T′-Nd2CuO4: calculated and measured properties

Néel temperature
- calculated, r2SCAN linear response, Monte Carlo: 141 K
- lab: 240 K (T')
- lab: 276 K (neutron scattering)

Lattice constant c
- calculated, optB86b-vdW: 12.22 Å
- calculated, revTPSS: 12.22 Å
- calculated, LDA: 12.1 Å
- calculated, revPBE: 12.47 Å
- calculated, HSE06: 12.23 Å
- calculated, r2SCAN+U: 12.25 Å
- calculated, PBEsol: 12.18 Å
- calculated, vdW-DF2: 12.56 Å
- calculated, vdW-DF-cx: 12.17 Å
- calculated, PBE0: 12.23 Å
- calculated, r2SCAN+D4: 12.23 Å
- calculated, SCAN: 12.23 Å
- calculated, PBE: 11.98 Å
- calculated, r²SCAN: 12.26 Å
- lab: 12.163 Å (Nd2CuO4 type (T'))
- lab: 12.171 Å (Nd2CuO4 type, X-ray diffraction)
- lab: 12.155 Å (X-ray powder diffraction)

Highest zone-center phonon (calculated without LO-TO splitting)
- calculated, RPBE: 477 cm⁻¹
- calculated, HSE06: 521 cm⁻¹
- calculated, BEEF-vdW: 483 cm⁻¹
- calculated, r2SCAN+U, harmonic: 513 cm⁻¹
- calculated, PBE0: 521 cm⁻¹
- calculated, PBE: 492 cm⁻¹
- calculated, r2SCAN+D3: 519 cm⁻¹
- calculated, LDA: 530 cm⁻¹
- calculated, PBE+D3: 505 cm⁻¹
- calculated, HSEsol: 531 cm⁻¹
- calculated, r2SCAN+U: 513 cm⁻¹
- calculated, optB88-vdW: 501 cm⁻¹
- calculated, r²SCAN: 513 cm⁻¹
- calculated, LAK: 502 cm⁻¹
- lab: 510 cm⁻¹ (single crystal, 300 K, infrared reflectance)
- lab: 511 cm⁻¹ (tetragonal T' structure, single crystal, infrared reflectivity)

Density
- calculated, r2SCAN+U: 7.21 g/cm³
- calculated, r²SCAN: 7.22 g/cm³
- calculated, PBE: 7.385 g/cm³
- calculated, r2SCAN+rVV10: 7.3 g/cm³
- lab: 7.3 g/cm³ (tetragonal)

Static dielectric constant
- calculated, r2SCAN+rVV10, with HSE06's ε∞: 15.5
- calculated, r2SCAN+U, with HSE06's ε∞: 16.4
- calculated, HSE06: 16.7
- calculated, PBE0: 16.5
- calculated, HSE06+D3: 15.1
- calculated, HSEsol: 15.5
- calculated, r2SCAN+D3, with HSE06's ε∞: 15.7
- calculated, r2SCAN and HSE06: 16.3
- calculated, r2SCAN+D4, with HSE06's ε∞: 16
- calculated, r2SCAN, with HSE06's ε∞: 16.3
- lab: 19.3 (single crystal, in the basal plane, 300 K, infrared reflectance)

Lattice constant a
- calculated, PBE: 3.95 Å
- calculated, r2SCAN+D3: 3.938 Å
- calculated, r²SCAN: 3.947 Å
- calculated, LDA: 3.882 Å
- calculated, revPBE+D3: 3.959 Å
- calculated, PBEsol: 3.921 Å
- calculated, AM05: 3.924 Å
- calculated, rVV10: 3.998 Å
- calculated, vdW-DF-cx: 3.937 Å
- calculated, HSE06: 3.95 Å
- calculated, BLYP: 4.025 Å
- calculated, PBE0: 3.95 Å
- calculated, BEEF-vdW: 4.001 Å
- calculated, r2SCAN+rVV10: 3.938 Å
- lab: 3.94 Å
- lab: 3.9 Å (T' (214-T'), approximate, rounded value)
- lab: 3.944 Å (tetragonal)